compound  symmetry  case  theory  remark  result  experiment
monoclinic VPt$_{3}$Se$_{8}$  P2/m  -  r²SCAN+rVV10  -  calculated VBM–CBM gap 0.00 eV  -
hexagonal SiO$_{2}$  P6$_{3}$22  ε$_{biax}$ = +2.4% in the (0001) plane  DFT-PBE  doubtful  direction-averaged hole mass m$_{h}$ (harmonic mean) 1.696 m_0  -
ZrN  P63/mmc  -  DFT-PBEsol  -  density 7.404 g/cm^3; avg. NN distance r$_{NN}$ 2.278 angstrom; lattice parameter along the a axis 3.165 angstrom; c 5.441 angstrom; ⟨d$_{NN}$⟩ (Zr site, 6-fold coordination) 2.278 angstrom  ZrN (cubic, Fm-3m): density = 7.35 g/cm³ (theoretical density)
Ta3AlC2  P63/mmc  -1% uniaxial strain along [0001]  rev-vdW-DF2  -  density of electronic states g(E) within roughly 0.4 eV on either side of the Fermi level 0.206 states/eV per atom  -
rock-salt LaP  Fm$\bar{3}$m  -  DFT-PBE  without LO-TO splitting  highest Γ-point phonon frequency 157 cm-1  -
WFe  Cmmm  -  DFT-PBE  -  density of electronic states g(E) within roughly 0.4 eV on either side of the Fermi level 0.791 states/eV per atom; highest spin moment of any atom 1.957 Bohr magnetons  -
monoclinic MgSc$_{2}$GeO$_{6}$  P2$_{1}$/c  at 10 GPa  DFT-PBEsol  -  average electron effective mass 1.66 m_0  -
Ga4Al4P3As5  Pm  +1.6% uniaxial strain along [010]  DFT-PBEsol  -  direction-averaged hole mass m$_{h}$ (harmonic mean) 0.230 m_0; energy difference ΔE with respect to the unstrained lattice 1.984 meV/atom; uniaxial stress (tension positive) 1.811 GPa  -
tetragonal NaSr$_{2}$LaTi$_{4}$O$_{12}$  P$\bar{4}$2m  -  PET-OMat-S (machine-learned potential)  -  volume per atom 12.0 Å^3/atom  -
wurtzite LiBr  P63mc  -  GW (G₀W₀@PBE)  -  calculated minimum direct band gap 7.570 eV  LiBr (NaCl structure, Fm-3m): band gap = 7.6 eV
VMnN  I41md  -  DFT-PBE  doubtful  density of electronic states g(E) within roughly 0.2 eV on either side of the Fermi level 0.565 states/eV per atom; DOS spin polarization near E$_{F}$ -30.32 %; highest spin moment of any atom 1.693 Bohr magnetons  -
monoclinic InGaPAs  Pm  ε$_{biax}$ = -1.5% in the (100) plane  DFT (LDA)  -  energy difference ΔE with respect to the unstrained lattice 5.302 meV/atom; average in-plane stress (σ$_{xx}$ + σ$_{yy}$)/2 (tensile > 0) -2.450 GPa  -
Sr2RuSnO6  Fm-3m  -  DFT (LDA)  -  density of electronic states g(E) within roughly 0.2 eV on either side of the Fermi level 0.455 states/eV per atom; DOS spin polarization near E$_{F}$ -76.83 %; highest spin moment of any atom 1.302 Bohr magnetons  -
monoclinic GaAlAs$_{2}$  Cm  -  DFT (LDA)  -  volume per atom 22.3 Å^3/atom  -
In5GaAs6  Cm  +3.6% biaxial strain in the (001) plane, other dimensions held  DFT-HSE06  doubtful: the gap is so narrow that the bands may be crossed or inverted  calculated minimum direct band gap 0.176 eV  -
orthorhombic BaGe  Cmcm  -1% strain applied along the [001] axis  DFT-PBEsol  -  volume per atom 31.7 Å^3/atom  unstrained BaGe (Cmcm): volume = 32.45 Å³/atom (diffraction)